DFT results

[HSE06 hybrid DFT] hexagonal Gd2O2S [P-3m1]: maximum local spin moment = 6.876 μ_B; vs expt.: ordered moment = 6.78 μB (powder, for Gd, 1.8 K, magnetisation plateau above 12 T)
[HSE06 hybrid DFT] MnPtO4 [P-1]: maximum local spin moment = 3.138 μ_B